Na2HgSiO4 in Pc / r²SCAN / formation energy -2.0 eV per atom
CuGaO6SrTe in P-1 / r2SCAN+U / formation energy -1.7 eV per atom
ErNiSi (erbium nickel silicide) in Pnma / r²SCAN / formation energy -0.9 eV per atom
copper aluminium diselenide in Pmc2_1 / r2SCAN+rVV10 / formation energy -0.7 eV per atom
intermetallic PdAl3 in P6_3/mmc / GGA-PBEsol / formation energy -0.3 eV per atom
Rh2SnAs (rhodium tin arsenide) in Pmn2_1 / r2SCAN+rVV10 / formation energy -0.6 eV per atom
YCu4O8 (yttrium copper oxide) in P-1 / r²SCAN / formation energy -1.1 eV per atom
radium nitrate in Pnma / r2SCAN+rVV10 / formation energy -1.2 eV per atom
O28Si8SrTcY6 in P1 / r²SCAN / formation energy -3.3 eV per atom
zirconium ditelluride in P6_3mc / r2SCAN+rVV10 / formation energy -1.0 eV per atom; vs measured: ZrTe2 (P-3m1): formation enthalpy = -294.1 kJ/mol (powder, 298.15 K, fluorine combustion calorimetry)
TiIrO4 in Pc / r²SCAN / formation energy -2.1 eV per atom
KBa2CuB12Se2 in C2221 / r²SCAN / formation energy -0.6 eV per atom
Ca5Tb4Ge10 (calcium terbium germanide) in Amm2 / r²SCAN / formation energy -0.8 eV per atom
BaRuO4 (barium ruthenium oxide) in Pna2_1 / r²SCAN / formation energy -1.8 eV per atom
NaFe4As2 in P42/mnm / r²SCAN / formation energy -0.1 eV per atom
Y2Zr5O13 in R3 / r²SCAN / formation energy -3.8 eV per atom
AlBe7Cu16Ge7LaSe32 in P-42m / HSE06 / formation energy -0.5 eV per atom
Cs3MgI5 (cesium magnesium iodide) in I4/mcm / r2SCAN+rVV10 / formation energy -1.6 eV per atom
Cd15Ge8P32PbSi8 in P1 / r2SCANh / formation energy -0.2 eV per atom
Mg2NiRhAs2 (magnesium nickel rhodium arsenide) in P-4m2 / r²SCAN / formation energy -0.5 eV per atom
intermetallic Hf3Os2Ag2 in I4/mmm / GGA-PBEsol / formation energy -0.4 eV per atom
LiSrAs (lithium strontium arsenide) in Pnma / r²SCAN / formation energy -1.2 eV per atom
GdHg30LiS24Se8 in Cm / r2SCAN+rVV10 / formation energy -0.3 eV per atom
Na5Ca7Co4N12 (sodium calcium cobalt nitride) in Pm / r²SCAN / formation energy -0.5 eV per atom
copper monosulfide in R-3m / r²SCAN / formation energy -0.3 eV per atom; vs measured: CuS (covellite, P63/mmc): formation enthalpy = -53.1 kJ/mol (298.15 K)
Ti3Cr2Si3 (titanium chromium silicide) in C2/m / r²SCAN / formation energy -0.6 eV per atom
Ag2Cl4HfI2 in P2/c / r2SCAN+rVV10 / formation energy -1.3 eV per atom
GdMg6NO11Sr5 in P-1 / r²SCAN / formation energy -2.7 eV per atom
K2Zn21Se22 (potassium zinc selenide) in P1 / r2SCAN+rVV10 / formation energy -0.8 eV per atom
intermetallic Ta7Ru16Al9 in P4/mmm / r²SCAN / formation energy -0.8 eV per atom
Sn2GeO6 in P21/c / r²SCAN / formation energy -1.8 eV per atom
BiSnNb2S4 (bismuth tin niobium sulfide) in P-3m1, spin polarisation off / r2SCAN+rVV10 / formation energy -0.9 eV per atom